W$_7$Cr in Im$\bar{3}$m, cubic
functional: OFR2
volume: 15.2 Å³ per atom

BiAsTeSe2 in R3m
functional: HSEsol
volume: 27.4 Å³ per atom

PbSb2O6-type CaSb$_2$O$_6$ in P$\bar{3}$1m, trigonal
functional: r2SCAN
volume: 13.4 Å³ per atom
experimental value: volume 13.27 Å³/atom (294 K, diffraction)

simmonsite (Na$_2$LiAlF$_6$)
functional: r2SCAN
volume: 10.3 Å³ per atom
experimental value: volume 10.63 Å³/atom (293 K, diffraction)

YFe$_8$In$_4$ in I4/mmm, tetragonal
functional: r2SCAN
volume: 16.2 Å³ per atom

Ni3In in Pm-3m
functional: r2SCAN
volume: 12.7 Å³ per atom

L10-ordered MnGa
functional: revTPSS
volume: 12.9 Å³ per atom

BaSrTi2O6 in P4/mmm
functional: r2SCAN+U
volume: 12.4 Å³ per atom

Ca$_3$Sn$_2$O$_7$ in Cmcm, orthorhombic
functional: r2SCAN
volume: 13.1 Å³ per atom

AgVCl5 in P-1
functional: HSE06
volume: 29.2 Å³ per atom

nickeline (NiAs) in P6$_3$/mmc, hexagonal
functional: r2SCAN+rVV10
volume: 13.9 Å³ per atom
experimental value: volume 14.07 Å³/atom (diffraction)

Ca$_4$IrO$_6$ in R$\bar{3}$c, rhombohedral
functional: HSE06
volume: 12.8 Å³ per atom
experimental value: volume 12.59 Å³/atom (293 K, diffraction)

CuTaS$_3$ in Pnma, orthorhombic
functional: r2SCAN+rVV10
volume: 19.4 Å³ per atom
experimental value: volume 19.80 Å³/atom (diffraction)

MgSO$_4$ in Pnma, orthorhombic
functional: r2SCAN+rVV10
volume: 11.2 Å³ per atom
experimental value: volume 11.39 Å³/atom (300 K, diffraction)

K$_2$Mg$_3$H$_8$ in Cmmm, orthorhombic
functional: r2SCAN
volume: 12.3 Å³ per atom

Mg$_2$TaN$_3$ in C2/c, monoclinic
functional: r2SCAN
volume: 12.2 Å³ per atom

L10 CoPt in P4/mmm, tetragonal
functional: r2SCAN
volume: 13.3 Å³ per atom
experimental value: volume 13.34 Å³/atom (diffraction)

CaNiGe$_3$ in I4mm, tetragonal
functional: r2SCAN
volume: 18.1 Å³ per atom

CrTiO$_4$ in I4$_1$md, tetragonal
functional: r2SCANh
volume: 9.8 Å³ per atom

La$_2$Ni$_7$ in R$\bar{3}$m, rhombohedral
functional: r2SCAN
volume: 14.7 Å³ per atom
experimental value: La2Ni7 (P63/mmc): volume 15.12 Å³/atom (diffraction)

Na$_2$Al$_2$TeS$_3$ in C2, monoclinic
functional: r2SCAN
volume: 24.9 Å³ per atom

DyWB4 in Pbam
functional: r2SCAN
volume: 10.6 Å³ per atom

NaB$_3$S$_5$ in Pna2$_1$, orthorhombic
functional: r2SCAN+rVV10
volume: 18.7 Å³ per atom

KScO$_2$ in R$\bar{3}$m, rhombohedral
functional: r2SCAN
volume: 13.7 Å³ per atom

GeAsSe in Pnna
functional: r2SCAN+rVV10
volume: 25.7 Å³ per atom
experimental value: volume 24.94 Å³/atom (diffraction)

α-quartz SiO$_2$ in P3$_1$21, trigonal
functional: r2SCAN
volume: 12.7 Å³ per atom
experimental value: volume 12.58 Å³/atom (diffraction)

rhombohedral Al4C3 in R-3m
functional: r2SCAN
volume: 11.5 Å³ per atom
experimental value: volume 11.42 Å³/atom (diffraction)

BaMg$_2$P$_2$ in P$\bar{3}$m1, trigonal
functional: r2SCAN+rVV10
volume: 24.9 Å³ per atom

NH$_4$Fe$_3$(SO$_4$)$_2$(OH)$_6$ in C2, monoclinic
functional: r2SCAN+U+rVV10
volume: 8.9 Å³ per atom

Rb$_2$CuVS$_4$ in Fddd, orthorhombic
functional: r2SCAN
volume: 26.9 Å³ per atom
experimental value: volume 26.55 Å³/atom (293 K, diffraction)

ordered In$_{0.5}$Ga$_{0.5}$N in I$\bar{4}$2d, tetragonal
functional: r2SCAN+rVV10
volume: 13.2 Å³ per atom

Ba$_3$Lu$_2$O$_6$ in I4/mmm, tetragonal
functional: r2SCAN
volume: 18.1 Å³ per atom